Simulation summary

Crystal	Symmetry	System	Functional	Remark	Result	lab value
SrAg2SnS4	I222	ε_[010] = -0.8%, uniaxial	N12-SX	-	calculated band-gap energy 1.15 eV	-
C17H13F3O5S	P-1	-	rVV10	-	volume 10.1 Å³ per atom	volume = 10.85 Å³/atom (273 K, diffraction)
ordered Hg0.8Zn0.2Se0.2Te0.8	Cm	-	PBEsol	-	average distance from the Hg site to its 4 nearest neighbors 2.784 Å	-
SnGe5SeTe5	Cm	-	MS-B86bl	doubtful: it includes the strain energy of another functional's geometry	E_f -0.10 eV/atom	-
MgGaInSe2STe	P1	-	HSE06	-	volume 28.0 Å³ per atom	-
A15 V3Au	-	(111)-plane biaxial strain: +1.5%	HSE06	-	density of states within about 0.2 eV of the Fermi energy 0.613 states/eV per atom	-
Pb2Hf7O16	R-3	-	PBEsol	-	calculated band-gap energy 3.32 eV	-
Zr3Ru3Si2Ge	P-62m	P-62m atomic arrangement with 42% mixed pairs	HSE06	doubtful: it includes the strain energy of another functional's geometry	E_f -1.06 eV/atom	-